DFT results

Q: What does AM05 give for Cu$_2$RbS$_4$V [Ama2]?
A: The volume is 23 Å³ per atom.
Measurements on Cu2RbS4V (Ama2) find a volume of 22.71 Å³/atom (293 K, diffraction).

Q: What does DFT (LDA) give for cubic SrTiO3 [Pm-3m]?
A: The volume is 11 Å³ per atom.
When SrTiO3 (Pm-3m) is measured, the volume is 11.91 Å³/atom (diffraction).

Q: What does PBE+D3 give for CdCl2-type Cl$_2$Ni (remark: D3 may have made this false)?
A: The volume is 20 Å³ per atom.
In the lab, it shows a volume of 20.31 Å³/atom (diffraction).

Task: estimate the r²SCAN-L result for 1T-S$_2$Ti.
Answer: volume 20 Å³ per atom
Experimentally, S2Ti (P-3m1) has a volume of 18.96 Å³/atom (diffraction).

Q: What does r²SCAN+rVV10 give for BiCuOSe [P4/nmm]?
A: The volume is 17 Å³ per atom.

Task: estimate the vdW-DF3-opt2 result for delta-NTa [Fm-3m].
Answer: volume 11 Å³ per atom
When NTa (P6/mmm) is measured, the volume is 11.31 Å³/atom (diffraction).

Q: What does revPBE+D3 give for InKSe$_2$ [C2/c] (remark: it relaxed far from the starting structure)?
A: The volume is 31 Å³ per atom.
Experimentally, InKSe2 (C2/c) has a volume of 31.17 Å³/atom (diffraction).

Q: What does r²SCANh give for δ-NV?
A: The volume is 9 Å³ per atom.
In experiments on it, the volume is 8.77 Å³/atom (diffraction).

Q: What does PBE0 give for Nb?
A: The volume is 18 Å³ per atom.
When Nb (Im-3m) is measured, the volume is 18.07 Å³/atom (diffraction).

Q: What does HSE06+D3 give for Co4Nb2O9 [P-3c1] (remark: D3 may have made this false)?
A: The volume is 11 Å³ per atom.
In experiments on it, the volume is 10.96 Å³/atom (diffraction).

Task: estimate the revPBE+D3 result for Ag$_3$CuS$_2$ [I4$_1$/amd].
Answer: volume 17 Å³ per atom
Measurements on it find a volume of 18.41 Å³/atom (diffraction).

Task: estimate the B3LYP result for Al$_2$Co$_3$O$_{12}$Si$_3$ garnet.
Answer: volume 10 Å³ per atom
Experimentally, it has a volume of 9.40 Å³/atom (diffraction).

Task: estimate the SCAN result for TmAu2 [I4/mmm].
Answer: volume 20 Å³ per atom
In the lab, it shows a volume of 19.69 Å³/atom (diffraction).

Task: estimate the revPBE+D3 result for NbO$_4$Sm [C2/c].
Answer: volume 13 Å³ per atom

Task: estimate the LAK result for diopside (CaMgO$_6$Si$_2$) [C2/c].
Answer: volume 11 Å³ per atom
When CaMgO6Si2 (C2/c) is measured, the volume is 10.96 Å³/atom (297 K, diffraction).

Task: estimate the MS2 result for B2 InPd.
Answer: volume 17 Å³ per atom

Q: What does vdW-DF3-opt2 give for Sc5Ge3 [P63/mcm]?
A: The volume is 20 Å³ per atom.

Q: What does revTPSS give for rock-salt NU?
A: The volume is 14 Å³ per atom.
Experimentally, it has a volume of 14.62 Å³/atom (diffraction).

Q: What does DFT (LDA) give for C15 Zn$_2$Zr [Fd-3m]?
A: The volume is 16 Å³ per atom.
Experiment gives it a volume of 16.86 Å³/atom (diffraction).

Q: What does r²SCAN+U give for DyFeO$_3$ [Pnma]?
A: The volume is 11 Å³ per atom.
In experiments on it, the volume is 11.31 Å³/atom (293 K, diffraction).

Q: What does PBE+D3 give for B$_2$O$_{10}$Pb$_4$S [P2$_1$/c]?
A: The volume is 15 Å³ per atom.
Experimentally, B2O10Pb4S (P21/c) has a volume of 14.55 Å³/atom (294 K, diffraction).

Task: estimate the MS2 result for Mg10Si3O14(OH)4 [Pnn2].
Answer: volume 9 Å³ per atom
Experiment gives Mg10Si3O14(OH)4 (Pnn2) a volume of 8.94 Å³/atom (diffraction).

Task: estimate the r²SCAN0 result for bcc K.
Answer: volume 77 Å³ per atom
Experimentally, it has a volume of 71.77 Å³/atom (66 K, diffraction).

Q: What does r²SCAN+rVV10 give for Ba$_2$CaCu$_2$O$_8$Tl$_2$ [I4/mmm]?
A: The volume is 15 Å³ per atom.
When Ba2CaCu2O8Tl2 (I4/mmm) is measured, the volume is 14.52 Å³/atom (diffraction).